When K2MnFeF7 (No. 74) is calculated with DFT (r2SCAN), the net spin moment is 0.00 μB per atom.
We ran mBEEF on Ca3NbFe2S9 (No. 164) and found that its net spin moment is 0.56 μB per atom.
When EuNiGe3 (No. 107) is calculated with DFT-PBEsol, the net spin moment is 1.34 μB per atom. Experiment gives it a saturation moment per atom of 1.4 μB (BaNiSn3-type tetragonal, single crystal, in a saturating field, 1.8 K, single-crystal magnetisation).
When C12H36Br2P4Tc (I-42m) (at 1 GPa) is calculated with hybrid DFT (HSE06), the net spin moment is 0.02 μB per atom.
We ran DFT-PBEsol on UPt4Cd (F-43m) (remark: not the ground state) and found that its net spin moment is 0.24 μB per atom.
When V4SeTe7 (P3m1) is calculated with vdW-DF2, the net spin moment is 0.35 μB per atom.
We ran optB88-vdW on CoNi5 (No. 12) (biaxially strained by -2% in the (001) plane) and found that its net spin moment is 0.77 μB per atom.
We ran HSE12 on MnFeCo3PtNi2 (No. 10) (biaxially strained by +3.6% in the (001) plane) and found that its net spin moment is 1.91 μB per atom.